Simulation summary

PbTh2O2 (P-3m1); r2SCAN meta-GGA; density 10.58 g/cm³; energy above competing phases 174 meV/atom; cohesive energy 6.61 eV/atom; states at Fermi level 0.45 per eV per atom
SnS (tin monosulfide) (P213); r2SCAN+rVV10; volume 26.0 Å³/atom; vs experimental value: SnS (Pnma): volume 24.19 Å³/atom (diffraction)
Ba3 Bi7 K4 O21 (P4/mmm); r2SCAN+rVV10; formation energy -1.68 eV/atom
Cl3 O1 Pr2 (C2/m); HSE06 hybrid DFT (remark: 4f levels left out); theoretical least direct gap 1.68 eV
Al6 Ba7 O18 Sr2 (Pnnm); r2SCAN meta-GGA; bulk modulus 95 GPa
Mg3 O8 Zn5 (Pmn21), temperature: 300; Boltzmann equation in r2SCAN; mean lattice thermal conductivity at 300 K by the Boltzmann equation in r2SCAN 23.61 W/(m K); lattice thermal conductivity in r2SCAN at 300 K in the worst direction 12.72 W/(m K); ratio of the lattice thermal conductivity in r2SCAN at 300 K in the best direction to that in the worst 2.3; mean width of the phonons, as a share of their frequency, in r2SCAN at 300 K 0.7 %; share of the lattice thermal conductivity that is tunnelling between modes at 300 K by the Boltzmann equation in r2SCAN 2.75 %
Ni3 Pd4 (C2/m); r2SCAN meta-GGA; net magnetic moment 0.56 μB/atom
Nd2CoGe2 (C2/m); r2SCAN meta-GGA; share of the positive part of the expansion at 300 K that modes with a negative Grüneisen parameter cancel, by r2SCAN 0.00 %; mean linear thermal expansion at 300 K in the full quasi-harmonic approximation by r2SCAN 11.2 10⁻⁶/K; product of Young's modulus and the square of r2SCAN's mean linear expansion at 300 K 13.1 J/(m³ K²)
Li2CaO (P4/nmm), (112) surface; r2SCAN meta-GGA (remark: perhaps lowered by a distortion); surface energy 0.59 J/m2
Ag2 Ba3 (R-3); r2SCAN+rVV10; theoretical band gap 0.00 eV
Se2 Te1 (P-3), carriers: holes, per-atom: 0.05; r2SCAN meta-GGA; superconducting temperature with 0.05 holes per atom in r2SCAN 1.2 K; superconducting temperature by anisotropic theory with 0.05 holes per atom in r2SCAN 1.5 K; electron-phonon coupling λ with 0.05 holes per atom in r2SCAN 0.53; logarithmic mean energy of the phonons that couple with 0.05 holes per atom in r2SCAN 8.0 meV
Cd1 Sb2 Zn1 (P212121); r2SCAN+rVV10; density 6.61 g/cm³; energy above competing phases 21 meV/atom; cohesive energy 2.18 eV/atom
Sc2ZrSe3 (P-3m1), (10-12) surface; r2SCAN+rVV10; work function 3.26 eV
La2O3 (lanthana) (Cmc21); HSE06 hybrid DFT; volume 17.1 Å³/atom; vs experimental value: La2O3 (Ia-3): volume 18.62 Å³/atom (diffraction)
Ge5 O4 Rb21 (I-4); GGA-PBEsol; net magnetic moment 0.00 μB/atom
Ca2 P5 Th4 (P-3m1); r2SCAN meta-GGA; density 6.40 g/cm³; energy above competing phases 20 meV/atom; cohesive energy 5.63 eV/atom; states at Fermi level 0.51 per eV per atom
Al2 As4 Hg1 Sn1 (I-4), temperature: 300, grain: 50; Boltzmann equation in PET-MAD, on a structure that the potential relaxed and DFT didn't; share of the lattice thermal conductivity that is tunnelling between modes at 300 K by the Boltzmann equation in a learned potential 1.06 %; share of the heat-carrying phonons' scattering that is by four-phonon collisions at 300 K by the Boltzmann equation in a learned potential 18.1 %; free path beyond which half of the heat is carried at 300 K by the Boltzmann equation in a learned potential 124.0 nm; lattice thermal conductivity along a at 300 K by the Boltzmann equation in a learned potential 6.01 W/(m K); lattice thermal conductivity along b at 300 K by the Boltzmann equation in a learned potential 6.01 W/(m K); lattice thermal conductivity along c at 300 K by the Boltzmann equation in a learned potential 4.85 W/(m K)
Al2 Cu3 (P-3m1); r2SCAN meta-GGA; net magnetic moment 0.00 μB/atom
Be4 Cu3 Pt1 (I4/mmm); r2SCAN meta-GGA; density 8.67 g/cm³; energy above competing phases 42 meV/atom; cohesive energy 4.35 eV/atom; states at Fermi level 0.28 per eV per atom
Ni5Al6O14 (P-1); HSE06 hybrid DFT; theoretical least direct gap 4.74 eV
GaSi2Se (P-3m1), temperature: 300; Boltzmann equation in the hybrid HSE06+D3; mean lattice thermal conductivity at 300 K by the Boltzmann equation in HSE06 21.07 W/(m K); lattice thermal conductivity in its worst direction at 300 K by the Boltzmann equation in HSE06 1.49 W/(m K); ratio of the best direction's lattice thermal conductivity to the worst's at 300 K by the Boltzmann equation in HSE06 20.72; mean width of the phonons, as a share of their frequency, at 300 K by the Boltzmann equation in HSE06 0.52 %; share of the lattice thermal conductivity that is tunnelling between modes at 300 K by the Boltzmann equation in HSE06 0.58 %
MoO3 (molybdenum(VI) oxide) (Cc); r2SCAN+U; volume 13.5 Å³/atom; vs experimental value: MoO3 (Pnma): volume 12.68 Å³/atom (diffraction)
As1 Ge1 Ir1 (Pmn21), temperature: 300; Boltzmann equation in r2SCAN+rVV10; mean lattice thermal conductivity in r2SCAN with dispersion forces at 300 K 21.9 W/(m K); lattice thermal conductivity in its worst direction at 300 K by the Boltzmann equation in r2SCAN 20.56 W/(m K); ratio of the best direction's lattice thermal conductivity to the worst's at 300 K by the Boltzmann equation in r2SCAN 1.17; mean width of the phonons, as a share of their frequency, at 300 K by the Boltzmann equation in r2SCAN 0.49 %; share of the lattice thermal conductivity that is tunnelling between modes at 300 K by the Boltzmann equation in r2SCAN 0.31 %
Cu6ZrO8 (Fm-3m), temperature: 300; Boltzmann equation in PET-MAD, on a structure that the potential relaxed and DFT didn't; share of the lattice thermal conductivity that is tunnelling between modes at 300 K by the Boltzmann equation in a learned potential 3.74 %; share of the heat-carrying phonons' scattering that is by four-phonon collisions at 300 K by the Boltzmann equation in a learned potential 4.7 %; free path beyond which half of the heat is carried at 300 K by the Boltzmann equation in a learned potential 46.9 nm; lattice thermal conductivity along a at 300 K by the Boltzmann equation in a learned potential 8.38 W/(m K); lattice thermal conductivity along b at 300 K by the Boltzmann equation in a learned potential 8.38 W/(m K); lattice thermal conductivity along c at 300 K by the Boltzmann equation in a learned potential 8.38 W/(m K)